How well do first-principles methods describe MnSb2O6 (P-31m)?

Volume: calculated: r2SCANh 12.06 Å³/atom; rMS-RPBEl 12.67 Å³/atom; SevenNet-l3i5 (machine-learned potential) 12.72 Å³/atom; DFT (LDA) 11.67 Å³/atom; r2SCAN+U 12.21 Å³/atom; DFT-r2SCAN 12.15 Å³/atom; r2SCAN+rVV10 11.99 Å³/atom; N12 11.86 Å³/atom; HISS 12.02 Å³/atom; DFT-PBE 12.59 Å³/atom; PET-OMat-S (machine-learned potential) 12.74 Å³/atom; r2SCAN+U+rVV10 12.06 Å³/atom; DFT-PBEsol 12.08 Å³/atom; DFT-HSE06 12.21 Å³/atom | lab: 12.16 Å³/atom (298 K, diffraction)
Lattice constant a: calculated: DFT-HSE06 5.205 Å; DFT-r2SCAN 5.216 Å | lab: 5.207 Å (298 K, diffraction)